Calculated properties

- Sc6Al2PO11 in P1, long dopant–dopant distance: HSEsol calculated widest gap near the Fermi level 2.927 eV, calculated gap between filled and empty levels 2.927 eV
- InGa2Al5N8 in P-4m2, neutral N vacancy (next to 2 Al, 1 Ga and 1 In), 32-atom cell: HSE06 calculated widest gap near the Fermi level 2.284 eV, calculated gap between filled and empty levels 0.642 eV, net spin moment of the cell 1 μB, largest spin moment on one atom 0.051 μB
- Mg2CdHgSe4 in I-42m, Sb substituting for Mg, with 12.5% antimony: PBEsol calculated widest gap near the Fermi level 0.349 eV, calculated gap between filled and empty levels 0.000 eV
- Cd4HgS2Se3 in Cm: HSE06 calculated widest gap near the Fermi level 0.988 eV, calculated gap between filled and empty levels 0.988 eV
- barium hafnium sulfide (BaHfS3) in R-3c, neutral S vacancy, supercell size: 30 atoms: B3PW91 (remark: doubtful: the moment doesn't fit the electron count, so bands are partly filled on this k-mesh) calculated widest gap near the Fermi level 1.894 eV, calculated gap between filled and empty levels 0.000 eV, net spin moment of the cell 1 μB, largest spin moment on one atom 0.178 μB
- K2CdAsH in P2_1/m: BLYP+D3 calculated widest gap near the Fermi level 1.140 eV, calculated gap between filled and empty levels 1.140 eV
- Sr6SeTe5 in C2/m, Bi substituting for Te (site 1 of 3), 1 out of 15: DD-RSH-CAM (remark: doubtful) calculated widest gap near the Fermi level 1.188 eV
- caesium silver indium chloride (Cs2AgInCl6) in I4/mmm, S substituting for Cl, 1 out of 18: HSE06 calculated widest gap near the Fermi level 1.545 eV, calculated gap between filled and empty levels 0.000 eV, net spin moment of the cell 1 μB, largest spin moment on one atom 0.713 μB
- Cd3STe2 in Imm2, neutral Te vacancy, supercell size: 30 atoms: Hartree-Fock calculated widest gap near the Fermi level 6.778 eV, calculated gap between filled and empty levels 6.778 eV
- SnGeN2 in Ima2, Sb substituting for Sn, 1 in 8: HSE06 calculated widest gap near the Fermi level 0.862 eV, calculated gap between filled and empty levels 0.000 eV
- chalcopyrite cadmium silicon diarsenide: r²SCANh calculated widest gap near the Fermi level 1.559 eV, calculated gap between filled and empty levels 1.559 eV [measured: band gap = 1.6 eV]
- Ga16RhSe15 in P3m1: HSE06+D3(BJ) calculated widest gap near the Fermi level 1.296 eV, calculated gap between filled and empty levels 0.000 eV
- Sc3InAl3N7 in Cm: r²SCAN calculated widest gap near the Fermi level 1.866 eV, calculated gap between filled and empty levels 1.866 eV
- HgZn5Se3Te3 in Cm: HSE06 calculated widest gap near the Fermi level 1.395 eV, calculated gap between filled and empty levels 1.395 eV
- orthorhombic indium(II) sulfide: DSH (remark: doubtful: the k-points may have missed a band edge, or a crossing of bands) calculated widest gap near the Fermi level 1.987 eV, calculated gap between filled and empty levels 1.987 eV [measured: band gap = 1.9 eV (single crystal, 300 K, optical measurements)]
- Cd6STe5 in P3m1: DD-r²SCANH calculated widest gap near the Fermi level 1.528 eV, calculated gap between filled and empty levels 1.528 eV
- Zr2NiS4 in Cm: PBE0-1/3 calculated widest gap near the Fermi level 1.990 eV, calculated gap between filled and empty levels 1.990 eV
- SbGaTe3 in P-1: r²SCAN+D4 calculated widest gap near the Fermi level 0.241 eV, calculated gap between filled and empty levels 0.241 eV
- In3Ga5Se4S4 in P1, neutral Se vacancy (site 1 of 4), 32-atom cell: HSE06+D3(BJ) calculated widest gap near the Fermi level 1.156 eV, calculated gap between filled and empty levels 1.156 eV
- LiRuF6 in P312: PBEsol calculated widest gap near the Fermi level 0.963 eV, calculated gap between filled and empty levels 0.963 eV
- Sc2ZnSnN4 in Pm: HSE06 calculated widest gap near the Fermi level 2.070 eV, calculated gap between filled and empty levels 2.070 eV
- titania-II in Pbcn, Ag substituting for Ti, with 12.5% silver: r²SCAN calculated widest gap near the Fermi level 1.631 eV, calculated gap between filled and empty levels 0.081 eV [measured: TiO2 (Pbcn): band gap = 3.18 eV (powder, nanostructure, valence-loss EELS and UV-VIS diffuse reflectance)]
- MgO in Ibam, As substituting for O (site 2 of 3), 1 in 24: HSE06 (remark: doubtful) calculated widest gap near the Fermi level 1.545 eV [measured: undoped MgO (Fm-3m): band gap = 7.83 eV]
- Al6C3N2 in R-3m: HSE06 (remark: doubtful) calculated widest gap near the Fermi level 0.373 eV
- In6P2AsSb3 in Pm, Bi substituting for Sb (site 3 of 3), 1 in 6: B3LYP calculated widest gap near the Fermi level 0.320 eV, calculated gap between filled and empty levels 0.320 eV
- K4ZnSb2 in R-3m: HSE06 calculated widest gap near the Fermi level 1.490 eV, calculated gap between filled and empty levels 1.490 eV
- Rb2RhCo2S4 in Fmmm, Pd substituting for Co, 1 in 8: GW (G0W0 from r²SCAN) calculated widest gap near the Fermi level 0.628 eV, calculated gap between filled and empty levels 0.628 eV
- Rb2PdBr4Cl2 in I4/mmm: PBEsol calculated widest gap near the Fermi level 0.347 eV, calculated gap between filled and empty levels 0.347 eV
- silicon dioxide (SiO2) in P1: r²SCAN calculated widest gap near the Fermi level 6.528 eV, calculated gap between filled and empty levels 6.528 eV [measured: SiO2 (phase not stated): band gap = 9.0 eV (indirect)]
- Pb4Cd2S3Se3 in C2/m: PBEsol calculated widest gap near the Fermi level 0.258 eV, calculated gap between filled and empty levels 0.258 eV
- karrooite (magnesium dititanate), Pt substituting for Ti, 1 out of 12: HSE06 calculated widest gap near the Fermi level 3.772 eV, calculated gap between filled and empty levels 3.772 eV [measured: undoped MgTi2O5 (Cmcm): band gap = 3.6 eV (298 K)]
- KPF6 in R-3, O substituting for F, 8.33% O: HSE06 calculated widest gap near the Fermi level 4.464 eV, calculated gap between filled and empty levels 3.853 eV, net spin moment of the cell 1 μB, largest spin moment on one atom 0.757 μB